First-principles data

With PBEsol, we obtain for a nanosheet of Al₄TeSeS₂ (remark: doubtful) an ionization energy of 5.30 eV.
Calculations on MnCoNi (P3m1) (+3% (0001) biaxial strain) with PBEsol yield a strain normal to the (0001) plane of -1.439 %.
With PBEsol, we obtain for beta-Si3N4 (P63/m) a mean electron effective mass of 0.50 m_e. When Si3N4 (amorphous) is measured, the electron mass is 0.5 m_e (film, approximate value).
With PBEsol, we obtain for Fe₂Ge₃Si (Fmm2) a density of states within about 0.4 eV of the Fermi level of 0.459 states/eV per atom and a largest spin moment on one atom of 1.188 μB.
With vdW-DF-C09, we obtain for Co₃Pt₂Cu₃Al₈ (Pmm2) (+1.2% (001) biaxial strain) (remark: doubtful: the smearing may have much effect on the result) a net magnetic moment of 0.04 μB/atom.
With PBE, we obtain for PbZnSeTe (P3m1) a mean electron effective mass of 0.37 m_e.
With PBE, we obtain for Cu₆SnGa (Pmm2) (remark: doubtful: it includes the strain energy of another functional's geometry) a formation energy of -0.02 eV/atom.
Calculations on rock-salt lanthanum monoarsenide (Fm3̄m) (+3% (001) biaxial strain) with PBE yield a volume of 31.2 Å³/atom. Experiment gives unstrained LaAs (Fm-3m) a volume of 29.09 Å³/atom (diffraction).
With LDA, we obtain for Pb₂SSe (P1̄) (ordered P1̄ structure) an energy relative to the C2/m order of 1.390 meV/atom.
With r2SCAN, we obtain for In₂GaAlO₆ (P6̄m2) (-1% (0001) biaxial strain) a volume of 11.1 Å³/atom.
Calculations on HfNb₃N₄ (R3̄m) (pressure: 6 GPa) with vdW-DF-cx yield a density of states within about 0.2 eV of the Fermi level of 0.385 states/eV per atom.
Calculations on SrZrPt₂Bi₂ (R3m) (+2.25% (0001) biaxial strain) with PBEsol yield an energy relative to the unstrained cell of 11.06 meV/atom and a mean in-plane stress, positive in tension of 3.141 GPa.
With MACE-MPA-0 (machine-learned potential), we obtain for Sn3N4 (I-43d) a shear modulus (Hill average) of 39.65 GPa, a Young's modulus (Hill average) of 106.3 GPa, an elastic constant C11 of 136.1 GPa, an elastic constant C12 of 98.93 GPa, an elastic constant C44 of 65.49 GPa and a Poisson's ratio (Hill average) of 0.341. Experimentally, Sn3N4 (γ, spinel, Fd-3m) has a shear modulus of 64 GPa (nanoindentation).
Calculations on SiGe (I4̄m2) with MACE-MPA-0 (machine-learned potential) yield an elastic constant C44 of 57.90 GPa.
With PET-OMat-S (machine-learned potential), we obtain for Nb₂CN (C2/m) (-1.5% (001) biaxial strain) an energy relative to the unstrained cell of 9.394 meV/atom and a mean in-plane stress, positive in tension of -9.184 GPa.
With SevenNet-0 (machine-learned potential), we obtain for KNaP₂O₆ (R3) a shear modulus (Hill average) of 55.86 GPa, a Young's modulus (Hill average) of 116.1 GPa, an elastic constant C11 of 189.2 GPa, an elastic constant C12 of 33.97 GPa, an elastic constant C13 of -36.83 GPa and an elastic constant C33 of 114.1 GPa.
Calculations on AlRh₂ (I4/mmm) with PBEsol yield a density of states within about 0.2 eV of the Fermi level of 1.187 states/eV per atom and a mean Fermi velocity of 2.932 10⁵ m/s.
With LDA, we obtain for WTaTe₄ (P6̄m2) a density of states within about 0.2 eV of the Fermi level of 0.555 states/eV per atom.
Calculations on KAgO (I4/mmm) with PET-OMAD-S (machine-learned potential) yield a bulk modulus of 31 GPa.
Calculations on Ta₂O₅ (ditantalum pentoxide) (I4/mmm) (pressure: 2 GPa) with PBE yield a computed smallest direct gap of 1.637 eV. In the lab, Ta2O5 (Amm2) at ambient pressure shows a band gap of 4.0 eV (powder, diffuse reflectance).
With LDA, we obtain for ilmenite-type manganese metastannate (uniaxially strained by +1.5% along [11̄00], zero transverse strain) a net magnetic moment of 0.00 μB/atom.
Calculations on Nb5MoN6 (P-6m2) (+1.6% biaxial strain in the (0001) plane, other dimensions held) with PBEsol yield a density of states within about 0.4 eV of the Fermi level of 0.198 states/eV per atom, an energy relative to the unstrained cell of 13.02 meV/atom and a mean in-plane stress, positive in tension of 12.30 GPa.
With WC, we obtain for 6H-SiC (P63mc) (started as P63mc (form 2)) (remark: doubtful: it includes the strain energy of another functional's geometry) an energy relative to the P63mc (form 1) structure of -0.23 meV/atom.
With LDA, we obtain for RuCo₄Si₁₀ (R3̄m) (uniaxially strained by +3% along [0001], zero transverse strain) a density of states within about 0.4 eV of the Fermi level of 0.383 states/eV per atom.